First-principles data

r2SCAN gives Be7Ni16Ta6 (space group Fm-3m) a cell volume per atom of 11 A^3/atom. r2SCAN gives CaAu2GaAl (space group P4/nmm) a cell volume per atom of 20 A^3/atom. r2SCAN predicts that Hf3Ca2SrN6 (space group C2/m) has a cell volume per atom of 13 A^3/atom. r2SCAN gives V2Hf (space group I4_1/amd) a cell volume per atom of 17 A^3/atom. As measured, V2Hf (Fd-3m) has a volume of 16.80 Å³/atom (diffraction).